Computed values

Sr₃Ga₃Ge₂TaO₁₄ [P321, #150], point defect V_Ge⁰, 46-atom cell, μ_i = μ_i(pure element) by PBEsol => formation energy 10.39 eV
molybdenum nickel germanide (MoNiGe) [Pnma, #62] by r²SCAN => volume 13.4 Å³ per atom
intermetallic BaMgPt₂In [I4̄m2, #119], point defect Ge_In, 1/5 substitution by LDA => density of states within about 0.4 eV of the Fermi level 0.475 states/eV per atom
TlAlPo₂ [I4/mcm, #140], (100) surface, film thickness 8.6 Å by HSE06 => ionization potential 5.56 eV
intermetallic SrMgCu₂Ga₂ [C2/m, #12], point defect Ca_Mg, 1/4 substitution by r²SCAN => density of states within about 0.4 eV of the Fermi level 0.406 states/eV per atom
NbMo₃C₂N₂ [P6̄m2, #187], point defect V_Mo⁰ (next to 6 C), 32-atom cell, μ_i = μ_i(pure element) by PBEsol => formation energy 6.48 eV
intermetallic Y₂Ni₃Cu [P6₃/mmc, #194], point defect V_Ni⁰, 36-atom cell, μ_i = μ_i(pure element) by PBEsol => formation energy 2.17 eV
Cd2Zn4S3Se3 [P3m1], Te substituting for S (site 1 of 3), 1 in 12 by r²SCAN => lattice constant a 4.017 Å, lattice constant c 20.05 Å, mean distance from the doped site to its 4 nearest neighbours 2.648 Å, change in volume per atom 1.591 %
strontium iron tantalum oxide (Sr₂FeTaO₆) [Fm3̄m, #225], point defect P_O, 1/24 substitution by SOGGA (remark: not the ground state; doubtful: the moment doesn't fit the electron count, so bands are partly filled on this k-mesh) => net spin moment of the cell 14.8 μB, largest spin moment on one atom 3.919 μB
CoNi3Cu2 [P-3m1] by HSE06 => net magnetic moment 0.69 μB per atom
ordered In₀.₅Ga₀.₅N [Amm2, #38], point defect In_Ga⁰ (site 1 of 2), cell size N_atoms = 32 by HISS => computed widest gap near the Fermi level 2.132 eV, computed gap between filled and empty levels 2.132 eV [lab value: In0.5Ga0.5N (alloy, wurtzite, P63mc): band gap = 1.75 eV (film, 295 K, optical absorption)]
Cs₂IrClBr₅ [I4mm, #107], (100) surface, film thickness 11.0 Å by LDA => density of states within about 0.2 eV of the Fermi level 0.946 states/eV per atom, spin polarisation near the Fermi level -58.35 %, largest spin moment on one atom 0.569 μB
intermetallic ZrAu₃ [Pmmn, #59], (100) surface, film thickness 4.8 Å by r2SCAN+SOC (remark: doubtful) => density of states within about 0.2 eV of the Fermi level 0.616 states/eV per atom
intermetallic HfAuCuIn [F4̄3m, #216], (110) surface, film thickness 4.6 Å by HSE06 => work function 4.08 eV
intermetallic Pt₅Sn [Cmmm, #65], point defect V_Pt⁰ (site 2 of 3), 36-site supercell, μ_Sn at the Sn-rich limit by HSE06 (remark: doubtful: it includes the strain energy of another functional's geometry) => formation energy 0.59 eV
intermetallic Ti₃MoCo₂ [Cmmm, #65] by PET-OMat-S (machine-learned potential) => shear modulus (Hill average) 57.58 GPa, Young's modulus (Hill average) 154.9 GPa, highest zone-centre vibration of the computed cell 311.0 cm⁻¹, Poisson's ratio (Hill average) 0.345, longitudinal speed of sound in a polycrystal 5.876 km/s, transverse speed of sound in a polycrystal 2.859 km/s